Computed values

Q: What does DFT-PBEsol give for BaLuP2O8 in P-3m1 (+1% biaxial strain in the (0001) plane)?
A: The electronic density of states near the Fermi level (within about 0.4 eV) is 0.779 states/eV per atom, the energy difference ΔE with respect to the unstrained lattice is 1.451 meV atom⁻¹ and the average in-plane normal stress (+ tensile, − compressive) is 1.456 GPa.

Task: estimate the N12 result for Ge2Si3C2 in R3m.
Answer: electronic density of states near the Fermi level (within about 0.4 eV) 0.132 states/eV per atom

Task: estimate the DFT-HSE06 result for Rb4K8SbAsBi2 in Imm2 (at a pressure of 2 GPa).
Answer: calculated VBM–CBM gap 0.68 eV

Task: estimate the PET-MAD-S 1.6 (machine-learned potential) result for Cd5Mg2Te7 in R3m.
Answer: G_Hill 10.44 GPa, Young's modulus (Voigt–Reuss–Hill average) 28.62 GPa, C11 54.38 GPa, C12 30.09 GPa, C13 25.92 GPa and C33 59.42 GPa

Q: What does PET-OMat-S (machine-learned potential) give for MoCrHf2N2 in Amm2?
A: The lowest optical-branch frequency at the BZ center (negative for an imaginary mode) is 88.72 1/cm.

Q: What does rev-vdW-DF2 give for AlCuTe2 in Pm?
A: The calculated VBM–CBM gap is 0.60 eV.
When AlCuTe2 (I-42d) is measured, the band gap is 2.18 eV (single crystal, 80 K, absorption edge from transmission and reflection).

Q: What does DFT-r2SCAN give for SnSr2GeP4 in I-4 (remark: doubtful: the cell is unstable against strain in DFT)?
A: The C11 is 118.7 GPa, the C12 is 46.61 GPa, the C13 is 32.87 GPa, the C33 is 41.69 GPa and the C44 is 17.39 GPa.

Task: estimate the DD-RSH-CAM result for Ga2SSeTe in Cm.
Answer: calculated VBM–CBM gap 1.67 eV

Q: What does DFT-PBEsol give for Ni2Pt3Mn2 in Cm?
A: The net spin moment is 1.19 μB per atom.

Task: estimate the DFT (LDA) result for Pb2Sb2Te3S2 in Cm.
Answer: calculated VBM–CBM gap 0.25 eV

Q: What does DFT-PBEsol give for YNiAl4Sn2 in R-3m (on the lattice of YNiAl4Ge2)?
A: The electronic density of states near the Fermi level (within about 0.2 eV) is 0.216 states/eV per atom.

Q: What does DFT-PBEsol give for PbRbTe2 in I4/mcm?
A: The electronic density of states near the Fermi level (within about 0.2 eV) is 0.359 states/eV per atom.

Q: What does DFT-r2SCAN give for ordered Cd0.25Hg0.75Te in I-42m?
A: The E_f is -0.29 eV atom⁻¹.

Q: What does DFT (LDA) give for Mg2BeCd2HgS6 in Pm?
A: The calculated direct band gap is 1.435 eV.

Q: What does DFT-PBEsol give for CoRuTa in P63/mmc?
A: The E_f is -0.29 eV atom⁻¹.

Task: estimate the DFT-PBEsol result for Sn2Co4Mo3 in P-3m1.
Answer: calculated density 10.05 g/cm3, average nearest-neighbour interatomic distance 2.594 angstrom, unit cell dimension a 4.262 angstrom, unit-cell edge length c 7.994 angstrom and average nearest-neighbor distance at the 14-coordinate Mo site 2.807 angstrom

Q: What does DFT-r2SCAN give for Cd2NaCsSb2 in P-3m1 (uniaxial strain ∥ [1-100]: -1.5%)?
A: The energy difference ΔE with respect to the unstrained lattice is 1.194 meV atom⁻¹ and the axial stress under uniaxial loading (tensile positive) is -0.787 GPa.

Task: estimate the DFT-PBEsol result for TaRb3SeTe3 in Cm (47% unlike-species pairs, Cm ordering).
Answer: cell volume per atom 39.1 A^3/atom

Task: estimate the DFT-PBEsol result for Pd6LaSb in P4/mmm.
Answer: electronic density of states near the Fermi level (within about 0.2 eV) 0.301 states/eV per atom, G_Hill 50.18 GPa, Young's modulus (Voigt–Reuss–Hill average) 135.4 GPa, C11 203.9 GPa, C12 112.0 GPa and C13 128.6 GPa

Q: What does SevenNet-0 (machine-learned potential) give for Al5Ag3IrRu in Cm (remark: without LO-TO splitting)?
A: The highest Γ-point phonon frequency is 352 1/cm.

Q: What does DFT (LDA) give for HgNaBr3 in Pm-3m?
A: The electronic density of states near the Fermi level (within about 0.2 eV) is 0.173 states/eV per atom.

Task: estimate the r2SCAN-L result for H2MgF4 in C2/m.
Answer: average electron effective mass 0.54 m_0

Q: What does DFT-PBEsol give for TaMo3C2N2 in R-3m?
A: The E_f is -0.30 eV atom⁻¹.

Q: What does DFT (LDA) give for Cu3V in Pm-3m?
A: The electronic density of states near the Fermi level (within about 0.2 eV) is 0.791 states/eV per atom, the Fermi velocity averaged over the Fermi surface is 2.987 10⁵ m/s, the spin polarization near the Fermi level is -15.35 %, the C11 is 208.6 GPa, the C12 is 152.2 GPa and the C44 is 80.71 GPa.

Task: estimate the r2SCAN+SOC result for Gd2B3C2 in Cmmm (+0.75% uniaxial strain along [001]).
Answer: net spin moment 2.05 μB per atom

Q: What does DFT-r2SCAN give for ordered Ga0.5Al0.5Sb in P-4m2 (67% unlike-species pairs, P-4m2 ordering)?
A: The cell volume per atom is 29.2 A^3/atom.

Q: What does rigid-ion Morse (force field) give for NiMg2O3 in P-3m1?
A: The incompressibility is 176 GPa.

Q: What does r2SCAN+rVV10 give for FeNb2S6 in Cm (+1.6% uniaxial strain along [010], other dimensions held) (remark: doubtful)?
A: The hole effective mass m_h* harmonically averaged over directions is 2.261 m_0.

Q: What does SevenNet-l3i5 (machine-learned potential) give for Cd2GeSiP4 in I-4?
A: The C44 is 32.61 GPa, the Voigt-Reuss-Hill Poisson ratio ν_VRH is 0.325, the v_L (polycrystal) is 4.888 km s⁻¹, the aggregate shear-wave velocity V_S is 2.491 km s⁻¹ and the θ_D from elastic constants is 294.4 K.

Q: What does MACE-MPA-0 (machine-learned potential) give for NiRuTi2P2 in I-42d?
A: The G_Hill is 36.73 GPa, the Young's modulus (Voigt–Reuss–Hill average) is 103.0 GPa, the C11 is 222.3 GPa, the C12 is 163.8 GPa, the C13 is 148.2 GPa and the C33 is 221.2 GPa.

Q: What does DFT-PBEsol give for MnMg3O4 in Pmmm (+0.8% (010) biaxial strain)?
A: The net spin moment is 0.00 μB per atom.

Q: What does HSE06+D3(BJ) give for PoSe2 in C2/m?
A: The incompressibility is 41 GPa.